## PbSi$_3$ in P3m1
PBEsol results
V/N: 24.2 Å^3/atom

## Ta$_2$NbSi in Ama2
PBEsol results
V/N: 16.3 Å^3/atom

## HfInSeS in R3m
SevenNet-0 (machine-learned potential) results
V/N: 24.8 Å^3/atom

## rhombohedral tungsten disulfide
LDA results
V/N: 17.1 Å^3/atom
experiment: volume = 17.74 Å³/atom (diffraction)

## MgCu$_2$SnTe$_4$ in I$\bar{4}$2m
PBEsol results
V/N: 29.3 Å^3/atom

## Pb5C4Ge in I-4m2, +0.5% biaxial strain in the (001) plane
PBEsol results
V/N: 20.9 Å^3/atom

## cubic cesium silver bismuth bromide, under biaxial strain of +0.5% in the (001) plane
HSE06 results
V/N: 37.3 Å^3/atom

## post-perovskite calcium stannate
PET-OMat-S (machine-learned potential) results
V/N: 12.7 Å^3/atom
experiment: CaSnO3 (Pm-3m): volume = 10.97 Å³/atom (diffraction)

## SrCuPb in I4$_1$md
PET-MAD-S 1.6 (machine-learned potential) results
V/N: 27.9 Å^3/atom

## NbRu$_3$ in P6$_3$/mmc
PBEsol results
V/N: 14.3 Å^3/atom

## Sn$_2$Sb$_2$Se$_5$ in Cm
r2SCAN results
V/N: 28.7 Å^3/atom

## BeInAlTeSe3 in P1
PBEsol results
V/N: 25.2 Å^3/atom

## Sr$_2$NI (strontium nitride iodide) in P6$_3$/mmc, 0.5 GPa
rev-vdW-DF2 results
V/N: 26.9 Å^3/atom
experiment: Sr2NI (R-3m) at ambient pressure: volume = 26.69 Å³/atom (150 K, diffraction)

## NaSr2O6I in Fm-3m
MACE-MPA-0 (machine-learned potential) results
V/N: 13.9 Å^3/atom

## BaLa$_2$TiO$_6$ in C2/m
r2SCAN results
V/N: 15.5 Å^3/atom

## A15 trichromium silicide, under biaxial strain of -3.6% in the (110) plane
r2SCAN results
V/N: 10.7 Å^3/atom
experiment: unstrained Cr3Si (Pm-3n): volume = 11.81 Å³/atom (diffraction)

## SnCdSe2 in P63mc
rVV10 results
V/N: 32.0 Å^3/atom

## HgZn$_3$S$_3$Se in P3m1
r2SCAN results
V/N: 21.9 Å^3/atom

## L12 Ni$_3$Fe
HSE06 results
V/N: 11.3 Å^3/atom
experiment: volume = 11.14 Å³/atom (diffraction)

## Ca2SiTe4 in I-42m
PBEsol results
V/N: 39.0 Å^3/atom

## HfPtPdCu in I$\bar{4}$m2, under biaxial strain of +1.6% in the (001) plane
PBEsol results
V/N: 15.3 Å^3/atom

## Rb$_2$TeS$_2$F$_4$ in C2/m
PBEsol results
V/N: 22.8 Å^3/atom

## SrMg2InGe in I4mm
SCAN results
V/N: 25.2 Å^3/atom

## mohite (dicopper tin trisulfide), 6 GPa
PBEsol results
V/N: 18.3 Å^3/atom
experiment: Cu2SnS3 (Cc) at ambient pressure: volume = 20.11 Å³/atom (diffraction)